First-principles data

* In₂GaAlSb₄ in Cm, +4.5% biaxial strain parallel to (001): MACE-MPA-0 (machine-learned potential) volume 34.3 Å³/atom
* VSi in Cmmm: r²SCAN density of states within about 0.2 eV of the Fermi level 0.641 states/eV per atom, mean Fermi velocity 4.952 10⁵ m/s
* Rb₂NiO₂ in I4/mmm: PBEsol net moment 0.40 μB/atom
* ordered Zn₀.₅Hg₀.₅I₂ in P4̄m2, under biaxial strain of +2.4% in the (001) plane, other dimensions fixed: HSE06@PBE calculated band gap 2.45 eV
* MgSn₄SeTe₄ in I4mm: PET-MAD-S 1.6 (machine-learned potential) volume 30.5 Å³/atom
* TaWMo2N4 in P3m1: PET-OMat-S (machine-learned potential) volume 10.3 Å³/atom
* PtNiGeSi in P2₁: r²SCAN (remark: doubtful: it includes the strain energy of another functional's geometry) energy of formation -0.25 eV/atom
* Li₂PbTiO₄ in I4̄m2: MACE-MPA-0 (machine-learned potential) volume 12.9 Å³/atom
* TaMnGa₂ in Cmmm: PET-OMat-S (machine-learned potential) shear modulus (Hill average) 48.81 GPa, Young's modulus (Hill average) 129.2 GPa, Poisson's ratio (Hill average) 0.323, longitudinal speed of sound in a polycrystal 4.317 km/s, transverse speed of sound in a polycrystal 2.207 km/s, elastic Debye temperature 294.9 K
* W₄CoAl₇ in Imm2: EAM (force field) (remark: doubtful: it relaxed to a cell whose proportions differ from the given one's by over 8%) lowest optical phonon at the zone centre (negative if imaginary) 44.39 cm⁻¹
* Na₃Bi₂ in C2/c: PBEsol (remark: doubtful) density of states within about 0.2 eV of the Fermi level 0.294 states/eV per atom
* Ga₃P₂As in Imm2, at the lattice parameters of In₃P₂As: r²SCAN shear modulus (Hill average) 35.45 GPa, Young's modulus (Hill average) 67.99 GPa, Poisson's ratio (Hill average) -0.041, longitudinal speed of sound in a polycrystal 4.354 km/s, transverse speed of sound in a polycrystal 3.139 km/s, elastic Debye temperature 338.4 K
* CuSbZr₂O₆ in P4/mmm: PBE volume 13.8 Å³/atom
* HfPtSe₄ in P3̄m1, at the lattice parameters of TiPtSe₄: PBE+D3(BJ) mean distance to the nearest neighbour 2.568 Å, mean distance from the Hf site to its 6 nearest neighbours 2.649 Å
* CuVPCl in Fmm2: PBE+D3(BJ) (remark: not the ground state) net moment 0.00 μB/atom
* NbWSi₂ in Pmmm, under 3 GPa: PBE volume 15.0 Å³/atom
* BiRuO₃ in R3c: PBE bulk modulus 144 GPa
* La₃Ti₂N₃O₄ in I4̄m2, under 8 GPa: PET-OMat-S (machine-learned potential) volume 12.9 Å³/atom
* Mn2Co3Pt3 in Pmm2, on the lattice of Mn2Co3Ni3: PBEsol net moment 0.76 μB/atom
* Zr3Al in Pm-3n: PET-OMAD-S (machine-learned potential) volume 20.5 Å³/atom; vs experimental value: Zr3Al (Pm-3m): volume = 21.18 Å³/atom (diffraction)
* PbZnTe2, sheet, +1% biaxial strain in its plane: AM05 (remark: doubtful) ionization energy 5.38 eV
* W3Mo5 in Cmm2, +1.2% uniaxial strain along [100]: r²SCAN volume 15.9 Å³/atom
* MnCoNi₆ in P4/mmm: PBEsol (remark: doubtful) density of states at the Fermi level 1.102 states/eV per atom
* wurtzite CdSe: revPBE+D3(BJ) volume 28.6 Å³/atom; vs experimental value: volume = 28.05 Å³/atom (diffraction)
* TaWC₂ in P4/mmm: PET-OMat-S (machine-learned potential) shear modulus (Hill average) 166.4 GPa, Young's modulus (Hill average) 429.1 GPa, elastic constant C11 547.1 GPa, elastic constant C12 287.1 GPa, elastic constant C13 175.6 GPa, elastic constant C33 687.0 GPa
* PtFeCo in I4mm: vdW-DF net moment 1.62 μB/atom
* InScAl2N4 in Pm: PET-MAD-S 1.6 (machine-learned potential) (remark: without LO-TO splitting) top optical phonon 737 cm-1
* Mn in Im-3m: MEAM (force field) (remark: not the ground state) shear modulus (Hill average) 39.73 GPa, Young's modulus (Hill average) 108.7 GPa, elastic constant C11 153.6 GPa, elastic constant C12 127.9 GPa, elastic constant C44 80.76 GPa; vs experimental value: Mn (I-43m): shear modulus = 76.5 GPa; Mn (cubic): Young's modulus = 201 GPa
* La₂MnSiO₆ in P1̄: PW91 (remark: not the ground state) largest spin moment on one atom 4.354 μB
* TiSnSi₂O₈ in P4̄m2, at the lattice parameters of SnSi₂GeO₈: PBE+U calculated band gap 3.83 eV
* MgO, sheet: r²SCAN+D3(BJ) electron affinity 1.65 eV
* ordered Cs₀.₇₅Rb₀.₂₅F in Cmmm, -1.5% [100] uniaxial strain: PBE0@PBE calculated band gap 8.00 eV